At the TPSS level, Pt2SiGe (Pmc21) (+1.5% uniaxial strain along [100], other dimensions held) shows a computed electronic band gap of 0.00 eV.
According to MACE-MPA-0 (machine-learned potential), hexagonal CSiO4 (#187) has an E_f of -1.80 eV/atom.
According to PBE+D3(BJ), triclinic YTaIBr7 (#1) has an electron band mass of 1.53 m₀.
At the MACE-MPA-0 (machine-learned potential) level, rhombohedral trinickel disulfide (+3% biaxial strain in the (0001) plane, other dimensions held) shows a strain energy per atom of 17.98 meV atom⁻¹ and an average in-plane normal stress (+ tensile, − compressive) of 6.526 GPa.
According to rev-vdW-DF2, orthorhombic boron nitride (#42) (-2.4% uniaxial strain along [100]) has an a of 2.452 Å, a unit-cell parameter b of 6.579 Å, a c-axis length of 4.368 Å, a theoretical density of 2.339 g/cm3, an average nearest-neighbour interatomic distance of 1.430 Å and a minimum first-shell coordination distance d_min of N of 1.430 Å. When unstrained BN (phase not stated) is measured, the density is 2.27 g/cm³ (theoretical full density, non-cubic form).
At the rev-vdW-DF2 level, Na3BN2 (P21/c) (+0.8% biaxial strain in the (100) plane) shows an electron band mass of 0.45 m₀.
According to DFT-PBEsol, tetragonal ThPt2Si2 (thorium platinum silicide) (#139) (on the lattice of ThNi2Si2) (remark: without LO-TO splitting) has a highest phonon wavenumber at q = 0 (without LO–TO splitting) of 580 1/cm.
At the PET-OMat-S (machine-learned potential) level, AgCuCl2 (R-3m) shows a min. optical phonon freq. at Γ (imag. as negative) of -46.16 1/cm.
At the rVV10 level, a sheet of GeSb2STe3 (remark: doubtful) shows an ionization potential (IP) of 4.53 eV.
According to DFT (r2SCAN), LiNbSO (Pmm2) (-2.4% uniaxial strain along [100]) has a computed electronic band gap of 0.00 eV.
According to PET-OMat-S (machine-learned potential), hexagonal intermetallic TbCuIn (#189) (-0.75% biaxial strain in the (0001) plane) has a strain energy per atom of 0.819 meV atom⁻¹ and an average in-plane normal stress (+ tensile, − compressive) of -0.810 GPa.
At the DFT (LDA) level, Nb (Fm-3m) shows a cell volume per atom of 17.7 Å³ per atom. In experiments on Nb (Im-3m), the volume is 17.98 Å³/atom (diffraction).
At the PET-MAD-S 1.6 (machine-learned potential) level, trigonal PbMgSSe (#156) shows a bulk modulus K of 55 GPa.
At the DFT (r2SCAN) level, hexagonal AlCd2InO5 (aluminum cadmium indium oxide) (#194) shows a hole eff. mass (directional harmonic avg.) of 2.039 m₀.
According to PET-OMAD-S (machine-learned potential), GeSi3 (R3m) (at 2 GPa) (remark: without LO-TO splitting) has a highest phonon wavenumber at q = 0 (without LO–TO splitting) of 501 1/cm. Experimentally, Si0.75Ge0.25 (diamond-type random alloy, Fd-3m) has a highest zone-centre phonon of 502 cm⁻¹ (film, 300 K, Raman scattering).
At the HSE06@PBE level, W2S3Te (Pmn21) shows a computed smallest direct gap of 1.199 eV.